{"formula": "Cu2InAlO4", "sg": "P-3m1, trigonal", "xc": "WC", "theoretical direct band gap [eV]": 1.331}
{"formula": "WZ InP", "case": "+1.6% uniaxial strain along [1-100]", "measured": "InP (P63mc): band gap 1.42 eV (nanostructure, 300 K, photoluminescence)", "xc": "HSE06@PBE", "theoretical direct band gap [eV]": 1.336}
{"formula": "ordered Cd0.375Zn0.625S", "sg": "P3m1, trigonal", "case": "+3% uniaxial strain along [1-100]", "xc": "DFT (PBEsol)", "theoretical direct band gap [eV]": 1.157}
{"formula": "In8Te2Se3S3", "sg": "P3m1, trigonal", "xc": "HSEsol", "theoretical direct band gap [eV]": 0.833}
{"formula": "In4Se3S", "sg": "P3m1", "case": "-1.5% biaxial strain in the (0001) plane", "xc": "PBE+D3(BJ)", "theoretical direct band gap [eV]": 0.731}
{"formula": "1T-HfS2", "sg": "P-3m1, trigonal", "case": "+3.38% shear strain between [1-100] and [11-20]", "xc": "DFT (r2SCAN)", "theoretical direct band gap [eV]": 2.036}
{"formula": "PbGeSSe", "sg": "Pmn21, orthorhombic", "case": "+4.5% shear strain between [001] and [100]", "xc": "RPBE", "theoretical direct band gap [eV]": 0.590}
{"formula": "AlB2N3", "sg": "Cm", "case": "-2.4% biaxial strain in the (001) plane", "xc": "rev-vdW-DF2", "theoretical direct band gap [eV]": 3.949}
{"formula": "ordered AlP0.25As0.75", "sg": "Amm2, orthorhombic", "case": "-2.4% biaxial strain in the (001) plane", "xc": "hybrid DFT (HSE06)", "theoretical direct band gap [eV]": 2.211}
{"formula": "wurtzite SiC", "case": "+2% biaxial strain in the (11-20) plane", "measured": "unstrained SiC (cubic, F-43m): smallest direct gap 6.0 eV (300 K)", "xc": "GW (G0W0@PBE)", "theoretical direct band gap [eV]": 4.869}
{"formula": "Sc2O3", "sg": "P-3m1, trigonal", "measured": "Sc2O3 (Ia-3): band gap 6.0 eV (approximate)", "xc": "DFT (PBEsol)", "theoretical direct band gap [eV]": 3.873}
{"formula": "La2NF2Br", "sg": "P-6m2, hexagonal", "xc": "WC", "theoretical direct band gap [eV]": 1.888}